Compound & Symmetry & Case & Theory & Remark & Result & experiment \\
\hline
Sb2SeTe2 & - & sheet, +3% uniaxial strain along a shortest lattice vector & PBE+D3(BJ) & - & calculated E$_g$^dir 0.815 eV & - \\
TiMoN & R3m & - & PW91 & - & D(E) averaged from about 0.2 eV below to about 0.2 eV above E$_F$ 0.570 states/eV per atom; average band velocity magnitude at E$_F$ 3.620 10⁵ m/s & - \\
CaHgBi & F-43m & on the lattice of CaAuBi & r²SCAN & - & lowest Γ-point phonon frequency excluding acoustic modes (imaginary reported as negative) 103.5 1/cm & - \\
Mn3Fe3Cd2 & P-6m2 & - & PBEsol & - & average nearest-neighbor distance 2.421 Å; unit-cell edge length a 5.345 Å; c-axis lattice parameter 4.186 Å; average Cd-site bond length (12 nearest neighbors) 2.701 Å & - \\
W2Ti2SeSTe6 & Pm & - & optB88-vdW & - & D(E) averaged from about 0.4 eV below to about 0.4 eV above E$_F$ 0.409 states/eV per atom & - \\
orthorhombic Pb$_3$HfSn$_2$O$_9$ & Cmmm & in the unit cell of Pb$_3$HfTi$_2$O$_9$ & SCAN & - & calculated E$_g$^dir 3.069 eV & - \\
rhombohedral Mg$_2$TiSiO$_6$ & R3 & -1.2% [0001] uniaxial strain & PBEsol & - & average volume per atom 9.4 Å^3/atom & - \\
Ni2SiO4 & Fd-3m & spins ferromagnetic & PBE+U & - & calculated VBM–CBM gap 3.19 eV & - \\
rhombohedral ScLa$_2$InO$_6$ & R3 & - & MACE-MPA-0 (machine-learned potential) & - & bulk elastic modulus 98 GPa & - \\
tetragonal AuMnF$_4$ & I4/mcm & - & r²SCAN & - & magnetic moment 0.67 Bohr magnetons per atom & - \\
trigonal ordered In$_{0.5}$Ga$_{0.5}$N & P3m1 & - & BLYP & doubtful: the gap is so narrow that the bands may be crossed or inverted & calculated VBM–CBM gap 0.04 eV & In0.5Ga0.5N (alloy, wurtzite, P63mc): band gap = 1.75 eV (film, 295 K, optical absorption) \\
rhombohedral ordered GaP$_{0.25}$As$_{0.75}$ & R3m & - & PBE & - & unit-cell edge length a 4.021 Å; c-axis lattice parameter 39.39 Å; mass per unit volume 4.827 g/cm³; average nearest-neighbor distance 2.446 Å; shortest As nearest-neighbour distance 2.471 Å; longest center-to-vertex distance in the As coordination polyhedron 2.489 Å & - \\